1. cubic BaMoO$_3$: LDA near-Fermi-level density of states (DOS, window half-width ≈ 0.2 eV) 0.381 states/eV per atom
2. trigonal dicesium hexachloroplutonate (space group P$\bar{3}$m1, No. 164): TM (remark: doubtful: it includes the strain energy of another functional's geometry) ΔE$_f$ -2.13 eV per atom; vs experiment: formation enthalpy = -1950 kJ/mol (298 K, solution calorimetry in aqueous acid)
3. trigonal B1 Mg2 (space group P$\bar{3}$m1, No. 164): HSE elastic modulus C$_{33}$ 120.9 GPa, elastic modulus C$_{44}$ 24.95 GPa, isotropic Poisson ratio (VRH) 0.226, polycrystalline longitudinal elastic wave velocity v$_l$ 7.939 km/s, aggregate shear-wave velocity V$_S$ 4.722 km/s, θ$_D$ from elastic constants 620.1 K
4. anatase titanium dioxide (space group I4$_1$/amd, No. 141), +1% strain applied along the [110] axis: PET-MAD-S 1.6 (machine-learned potential) V/N 11.4 Å^3/atom; vs experiment: unstrained TiO2 (I41/amd): volume = 11.36 Å³/atom (diffraction)
5. hexagonal scandium monotelluride (space group P6$_3$/mmc, No. 194), P = 1.5 GPa: r²SCAN calculated band-gap energy 0.00 eV
6. tetragonal Al4 Fe1 Ti3 (space group P4/mmm, No. 123): PET-OMat-S (machine-learned potential) lowest zone-center optical phonon frequency (negative if imaginary) 106.1 cm^-1
7. tetragonal Al3 Au4 Zn1 (space group P4/mmm, No. 123): r²SCAN V/N 16.0 Å^3/atom
8. orthorhombic Co1 Ni1 Pd1 (space group Imm2, No. 44): r²SCAN V/N 12.2 Å^3/atom
9. rhombohedral Cd1 Se4 Zn3 (space group R3m, No. 160), (11$\bar{2}$0) biaxial strain, ε = -1.2%: DD-RSH-CAM calculated lowest direct band-gap energy E$_{dir}$ 2.160 eV; vs experiment: Cd1 Se4 Zn3 (alloy, F-43m): band gap = 2.46 eV (film, 15 K, photoluminescence)
10. rhombohedral Bi1 Rb1 Te2 (space group R$\bar{3}$m, No. 166): GGA-PBEsol lowest zone-center optical phonon frequency (negative if imaginary) 55.47 cm^-1
11. rhombohedral Cd3 Hg1 Se1 Te3 (space group R3m, No. 160): r²SCAN lowest zone-center optical phonon frequency (negative if imaginary) 19.72 cm^-1
12. monoclinic N1 O1 V1 (space group P2$_1$/c, No. 14): GGA-PBEsol aggregate shear-wave velocity V$_S$ 4.819 km/s, θ$_D$ from elastic constants 776.2 K
13. orthorhombic C4 Fe1 La2 Mo3 (space group C222, No. 21): MACE-MPA-0 (machine-learned potential) (remark: doubtful: the cell is unstable against strain in DFT) Hill-averaged shear modulus G$_H$ 21.32 GPa, Hill-averaged Young's modulus 60.43 GPa, isotropic Poisson ratio (VRH) 0.417, polycrystalline longitudinal elastic wave velocity v$_l$ 4.484 km/s, aggregate shear-wave velocity V$_S$ 1.689 km/s, θ$_D$ from elastic constants 232.0 K
14. orthorhombic Mg1 O6 Pt3 (space group Cmmm, No. 65): GGA-PBEsol ΔE$_f$ -1.05 eV per atom
15. cubic Mg1 Pt1 Si1 (space group F$\bar{4}$3m, No. 216): PBEsol+SOC near-Fermi-level density of states (DOS, window half-width ≈ 0.2 eV) 0.445 states/eV per atom, mean Fermi velocity ⟨v$_F$⟩ 8.428 10⁵ m/s, Hill-averaged shear modulus G$_H$ 31.57 GPa, Hill-averaged Young's modulus 87.19 GPa, elastic modulus C$_{11}$ 165.9 GPa, elastic modulus C$_{12}$ 99.79 GPa
16. tetragonal Ge1 Sn1 Te2 (space group P4/mmm, No. 123): LDA highest zone-center phonon frequency of the computed cell 120.0 cm^-1